Calculated properties

At the SCAN level, Li2MnO2 in P-3m1 (+1.5% uniaxial strain along [0001]) shows a magnetization M of 1.0 Bohr magnetons per atom.
At the r2SCAN level, SrBVO5 in P3_121 shows a magnetization M of 0.0 Bohr magnetons per atom.
According to optB88-vdW, 3C-RuBaO3 has a magnetization M of 0.3 Bohr magnetons per atom. Experiment gives it a saturation moment per atom of 0.16 μB (3C cubic perovskite).
According to PBE, Sn2HgMn2 in Cmce has a magnetization M of 0.0 Bohr magnetons per atom.
At the PBE+U level, Ni16Gd6Ge7 in Fm-3m shows a magnetization M of 1.5 Bohr magnetons per atom.
According to AM05, CuPt2Co in R3m has a magnetization M of 0.6 Bohr magnetons per atom.
According to WC, Pt2Fe3Re3 in Amm2 has a magnetization M of 0.5 Bohr magnetons per atom.
According to PBEsol, RuRhCo2 in Cmmm (-0.8% biaxial strain in the (001) plane) has a magnetization M of 0.5 Bohr magnetons per atom.
According to LDA, Co6NiMn in P4/mmm (remark: doubtful) has a magnetization M of 0.6 Bohr magnetons per atom.
At the PBE level, Cu21Cr2Ti5 in P-3m1 shows a magnetization M of 0.3 Bohr magnetons per atom.
According to r2SCAN, Hf2TaTiO8 in P-4m2 has a magnetization M of 0.1 Bohr magnetons per atom.
At the PBE level, InV3O6 in R3 shows a magnetization M of 0.2 Bohr magnetons per atom.
At the PW91 level, ZnCdEuP2 in P3m1 ((11-20) biaxial strain, ε = -1.5%) shows a magnetization M of 1.4 Bohr magnetons per atom.
According to WC+SOC, MnTe in P6_3/mmc ((11-20) biaxial strain, ε = +1.5%) has a magnetization M of 0.0 Bohr magnetons per atom.
At the r2SCAN level, half-Heusler NiErSb in F-43m (-2.25% biaxial strain parallel to (001), zero out-of-plane strain) shows a magnetization M of 1.0 Bohr magnetons per atom.
At the r2SCAN level, B20 MnSi in P2_13 (+0.8% [111] uniaxial strain) (remark: doubtful: the run may have ended in a false, metastable or unconverged electronic or spin state) shows a magnetization M of 0.9 Bohr magnetons per atom. When unstrained MnSi (B20, P213) is measured, the saturation moment per atom is 0.2 μB (spontaneous moment per Mn; helimagnetic in zero field).
At the WC level, ZnMn in Pm-3m (in the unit cell of AgZn) shows a magnetization M of 1.7 Bohr magnetons per atom.
At the PW91 level, MnRuO4 in Cmmm (remark: doubtful) shows a magnetization M of 0.2 Bohr magnetons per atom.
At the PBEsol level, ZrVO4 in Pmc21 (on the lattice of TiVO4) shows a magnetization M of 0.2 Bohr magnetons per atom.
At the r2SCAN level, KNaNiF5 in C2/m shows a magnetization M of 0.0 Bohr magnetons per atom.
According to PBE, Sn6Mn6Mg in P6/mmm (spins antiparallel between neighbouring (0001) planes) has a magnetization M of 0.0 Bohr magnetons per atom.
At the PBE level, YCr4Mn4Fe4 in I4/mmm shows a magnetization M of 0.3 Bohr magnetons per atom.
At the LDA level, RuH3 in R-3c (at 12 GPa) shows a magnetization M of 0.0 Bohr magnetons per atom.
At the LDA level, Al3CuEr2 in R-3m (+0.8% [0001] uniaxial strain) shows a magnetization M of 0.8 Bohr magnetons per atom.